First-principles data

compound & space group & functional & volume per atom [Å³ per atom] & experiment \\
\hline
tetragonal Mg$_{2}$N$_{2}$Ni & I4/mmm & PBE & 11.5 & - \\
tetragonal AgC$_{2}$N$_{2}$Tl & P4/mmm & r²SCAN & 20.9 & - \\
hexagonal B$_{2}$BaO$_{6}$Sn & P6$_{3}$/m & r²SCAN & 12.9 & - \\
SbCl2F3 & Cm & r²SCAN+D4 & 21.3 & SbCl2F3 (P21/c): volume = 22.25 Å³/atom (diffraction) \\
orthorhombic C$_{4}$Ce$_{4}$NNi$_{2}$ & Pmmm & r²SCAN & 14.6 & - \\
orthorhombic CuGaSe$_{2}$ & Pna2$_{1}$ & r²SCAN & 21.8 & CuGaSe2 (I-42d): volume = 21.76 Å³/atom (293 K, diffraction) \\
LaOs4As12 & Im-3 & r²SCAN & 18.6 & - \\
LiLuCd2 & Fm-3m & r²SCAN & 21.4 & - \\